First-principles data

* xenon in Im-3m, at 4.5 GPa: HSE06+D3 computed direct gap Eg,dir 7.702 eV [observed: Xe (Fm-3m) at ambient pressure: band gap = 9.28 eV (experimental value quoted from Haensel et al.)]
* C5H4N2O2 in P2_1/m, at 2 GPa: rVV10 computed direct gap Eg,dir 2.614 eV
* calcium scandium oxide in Pnma: PBE0 computed direct gap Eg,dir 5.957 eV
* LaCa2SbO6 in P2_1/c: HSEsol computed direct gap Eg,dir 5.638 eV
* inverse perovskite SnCa3O: HSE12s computed direct gap Eg,dir 0.399 eV
* C2HCl5 in Pnma, at 0.5 GPa: LC-ωPBE computed direct gap Eg,dir 12.35 eV
* Sr3AsClBr2 in P4/mmm, -1% biaxial strain in the (001) plane: DFT (r2SCAN) computed direct gap Eg,dir 1.804 eV
* SnPt3S8 in C2/m, +1.2% biaxial strain in the (100) plane: TM computed direct gap Eg,dir 1.029 eV
* CN2OSe2 in P2_12_12_1, at 1 GPa: sX-LDA computed direct gap Eg,dir 1.857 eV
* ordered GaSb0.25As0.75 in Cm, +1.5% uniaxial strain along [001]: hybrid DFT (HSE06) computed direct gap Eg,dir 0.396 eV, strain energy 1.910 meV/atom, uniaxial normal stress (compression negative) 1.688 GPa [observed: GaSb0.25As0.75 (alloy, F-43m): band gap = 1.08 eV (film, 300 K, photoemission)]
* SrGeS2O8 in R-3m: DFT (r2SCAN) computed direct gap Eg,dir 4.458 eV
* CaZrNb2O8 in I-4m2: hybrid DFT (HSE06) computed direct gap Eg,dir 4.813 eV, median photon energy of the optical transitions 9.702 eV
* K2AuCuTe2 in C2/m: DFT (PBEsol) computed direct gap Eg,dir 1.323 eV
* Sc2Sr3O5Te in P4/mmm: DFT (LDA) computed direct gap Eg,dir 2.240 eV
* LiSbS2 in Pnma: M06-SX computed direct gap Eg,dir 2.683 eV, median photon energy of the optical transitions 5.398 eV
* K3Na2Br5 in I4/mmm: evGW@r2SCAN computed direct gap Eg,dir 7.365 eV
* Hf2PtSe6 in R-3: PBEsol0 computed direct gap Eg,dir 2.335 eV
* In2Al5Sb6As in R3m, -1.5% biaxial strain in the (0001) plane: hybrid DFT (HSE06) computed direct gap Eg,dir 0.624 eV, strain energy 5.106 meV/atom, half-trace of the in-plane stress tensor (compression negative) -1.848 GPa
* bismuth orthotantalate in P2/c, on the lattice of InTaO4: HSEsol computed direct gap Eg,dir 3.463 eV [observed: unstrained BiTaO4 (P-1): band gap = 3.06 eV (powder, UV-vis diffuse reflectance)]
* AgNCO in P2_1/m, at 3 GPa: GW (G0W0 from PBE) computed direct gap Eg,dir 4.874 eV
* ordered Al0.8Ga0.2As in I-4: DD-r2SCANH computed direct gap Eg,dir 2.733 eV
* fcc Ar in Fm-3m: DSH computed direct gap Eg,dir 14.73 eV [observed: band gap = 14.19 eV (fcc)]
* cubic TiS2 in Fd-3m: r2SCANh computed direct gap Eg,dir 0.290 eV
* HgPdCs2Br6 in I4/mmm: DD-r2SCANH computed direct gap Eg,dir 2.695 eV, median photon energy of the optical transitions 6.178 eV